Computed values

3R-TaS2 (R3m), at 0.5 GPa
functional: r2SCAN+D3(BJ)
ΔV/V: -1.145 %

CsTiBr₃ (P6₃/mmc), +1% biaxial strain in the (0001) plane
functional: GGA-PBEsol
V/N: 30.4 Å^3/atom
observed: unstrained CsTiBr3 (P63/mmc): volume = 32.27 Å³/atom (diffraction)

MoCoNiSi₆ (I4mm)
functional: DFT-LDA
electronic density of states near the Fermi level (within about 0.2 eV): 0.347 states/eV per atom

Ge₅Si₃ (P3m1), +1% uniaxial strain along [11-20], other dimensions held
functional: Tersoff (force field)
strain energy: 1.099 meV/atom
stress along the uniaxial loading direction (positive for tension): 1.614 GPa

ScBiFe2O6 (R3), spins alternating (0001) planes
functional: DFT-LDA
maximum site-projected spin moment: 3.313 μB
ΔE relative to the FM-initialized calculation: -14.48 meV per Fe atom

SnGeS₂Se₂, two-dimensional structure, +2% uniaxial strain along a shortest lattice vector, other dimensions held
functional: GGA-PBEsol
VBM depth below vacuum: 5.97 eV

TlGaPAs (Pmm2), +1% uniaxial strain along [001]
functional: DFT-LDA
remark: without LO-TO splitting
highest optical phonon frequency at Γ: 329 1/cm

cubic zinc monoselenide
functional: PBE0@PBE
calculated band gap E_g: 2.86 eV
observed: band gap = 2.6 eV (0 K)

Cd2ZnSe3 (P3m1)
functional: rev-vdW-DF2
remark: doubtful: it includes the strain energy of another functional's geometry
ΔH_f: -0.57 eV per atom

Li₂TaNbO₆ (R3), -2.25% biaxial strain in the (11-20) plane, other dimensions held
functional: vdW-DF-cx
remark: doubtful
electron effective mass m*: 1.10 mₑ

Sn2CGe (P-4m2)
functional: PBE+D3(BJ)
V/N: 22.3 Å^3/atom

SnGeO4 (Pmn21), +1.5% uniaxial strain along [100], other dimensions held
functional: GGA-PBE
calculated lowest direct band-gap energy E_dir: 0.541 eV